DFT results

We ran DD-r²SCANH on a neutral Ge vacancy (site 1 of 2) in Al2Ge2O7 (P21/m) (44-atom cell) (remark: doubtful) and found that its calculated largest spacing between adjacent energy levels near the Fermi level is 5.056 eV.

When Cl incorporated on the P sublattice (8-fold site) in monoclinic tungsten diphosphide (4.17% Cl) is calculated with rev-vdW-DF2, the density of electronic states g(E) within roughly 0.4 eV on either side of the Fermi level is 0.334 states/eV per atom.

We ran DFT-HSE06 on USbTe (P4/nmm) and found that its density of electronic states g(E) within roughly 0.4 eV on either side of the Fermi level is 0.454 states/eV per atom, its spin polarization P close to the Fermi level is 61.07 % and its largest local magnetic moment (spin contribution) is 2.613 μ_B. Measurements on USbTe (P4/nmm) find an ordered moment of 1.93 μB (tetragonal P4/nmm, single crystal, for U, magnetization).

When the (100) surface of KCuO2 (Cmcm) (6.7 Å film) is calculated with HSEsol, the ionization energy is 5.12 eV.